Simulation summary

Crystal; Space group; Theory; Mean atomic volume [Å3/atom]; experimental value
cubic Y3TiN; Pm-3m; PET-OMat-S (machine-learned potential); 22.5; -
4H-Ag; P63/mmc; mBEEF; 17.5; volume = 18.04 Å³/atom (diffraction)
K2PbCl4; C2/m; PET-OMAD-S (machine-learned potential); 30.7; -
orthorhombic Cs2TlPO4; Imm2; SCAN; 21.2; -